Simulation summary

* PbAlO(BO3) (Pnma): BLYP unit cell dimension a 7.317 Å, b lattice parameter 5.884 Å, lattice parameter c 8.166 Å; vs observed: a = 6.921, b = 5.713, c = 8.021 Å (diffraction, on the paper's own axes)
* ZrSeS (P3m1): PBE+D3 unit cell dimension a 3.686 Å, lattice parameter c 5.886 Å
* Ti6Na2O13 (C2/m, monoclinic): r2SCAN+D4 unit cell dimension a 15.052 Å, b lattice parameter 3.720 Å, lattice parameter c 9.186 Å, unit-cell angle β 98.85 deg
* Sc3CrO6 (R-3): B3LYP unit cell dimension a 8.821 Å, lattice parameter c 10.293 Å; vs observed: a = 8.82, c = 10.22 Å
* NiPS3 (C2/m, monoclinic): vdW-DF3-opt2 unit cell dimension a 5.781 Å, b lattice parameter 10.017 Å, lattice parameter c 6.477 Å, unit-cell angle β 106.80 deg; vs observed: a = 5.816, b = 10.074, c = 6.621 Å (monoclinic layered, single crystal, 293 K, single-crystal XRD, on the paper's own axes)
* 1T-TiTe2 (P-3m1, trigonal): r2SCAN+D4 unit cell dimension a 3.786 Å, lattice parameter c 6.691 Å; vs observed: a = 3.777, c = 6.498 Å (diffraction structure refinement)
* skutterudite CoAs3 (Im-3): r2SCAN0 unit cell dimension a 8.146 Å; vs observed: a = 8.206 Å (skutterudite, 298 K)
* CoCO3 (R-3c): RPBE unit cell dimension a 4.746 Å, lattice parameter c 15.419 Å; vs observed: a = 4.68 Å (cobaltocalcite)
* skutterudite RhSb3: r2SCAN-L unit cell dimension a 9.370 Å; vs observed: a = 9.232 Å (CoAs3 type)
* GdAl2 (Fd-3m): vdW-DF3-opt2 unit cell dimension a 7.869 Å; vs observed: a = 7.9 Å (Cu2Mg type)
* 3R-ZrCl2: BLYP (remark: it relaxed far from the starting structure) unit cell dimension a 3.488 Å, lattice parameter c 32.862 Å; vs observed: a = 3.382, c = 19.38 Å (diffraction)
* C15 TaCo2 (Fd-3m): revPBE+D3 unit cell dimension a 6.643 Å; vs observed: a = 6.72 Å (β, C15 Cu2Mg type, high-temperature phase)
* Ga3Sc5 (P6_3/mcm, hexagonal): PBE+D3 unit cell dimension a 8.014 Å, lattice parameter c 5.836 Å; vs observed: a = 8.067, c = 6.036 Å (Si3Mn5 type)
* A15 V3Ge (Pm-3n, cubic): revPBE+D3 unit cell dimension a 4.663 Å; vs observed: a = 4.769 Å (beta-W type (A15), X-ray diffraction)
* KCN (Pmmn, orthorhombic): r2SCAN0 unit cell dimension a 4.200 Å, b lattice parameter 6.082 Å, lattice parameter c 5.276 Å; vs observed: a = 4.187 Å (45 K, time-of-flight neutron powder diffraction, on the paper's own axes)
* spinel Cr2ZnS4: r2SCANh unit cell dimension a 10.004 Å; vs observed: a = 9.986 Å (spinel)
* InGdBa2Se5 (Cmc2_1, orthorhombic): r2SCAN0 unit cell dimension a 4.294 Å, b lattice parameter 19.040 Å, lattice parameter c 13.421 Å; vs observed: a = 4.269, b = 18.79, c = 13.269 Å (153 K, diffraction, on the paper's own axes)
* Sn4As3 (R-3m): OFR2 unit cell dimension a 4.079 Å, lattice parameter c 35.912 Å; vs observed: a = 4.09, c = 36.06 Å (laitakarite type)
* CaC2 (I4/mmm): LDA unit cell dimension a 3.758 Å, lattice parameter c 6.277 Å; vs observed: a = 3.87, c = 6.37 Å (C11 tetragonal)
* LiBH4 (Pnma, orthorhombic): HSEsol unit cell dimension a 7.150 Å, b lattice parameter 4.305 Å, lattice parameter c 6.484 Å
* K3B6O10Br (R3m, rhombohedral): PBE+D3 unit cell dimension a 10.151 Å, lattice parameter c 8.880 Å; vs observed: a = 10.125, c = 8.869 Å (296 K, diffraction)
* C14 Al2Hf (P6_3/mmc, hexagonal): LDA unit cell dimension a 5.166 Å, lattice parameter c 8.546 Å; vs observed: a = 5.244 Å (MgZn2 type (C14))
* C16 Al2Cu: HSEsol unit cell dimension a 6.044 Å, lattice parameter c 4.730 Å; vs observed: a = 6.06, c = 4.87 Å (θ)
* Rb3Sb2Br9 (P-3m1, trigonal): r2SCAN0 unit cell dimension a 7.865 Å, lattice parameter c 9.666 Å; vs observed: a = 7.939, c = 9.718 Å (diffraction)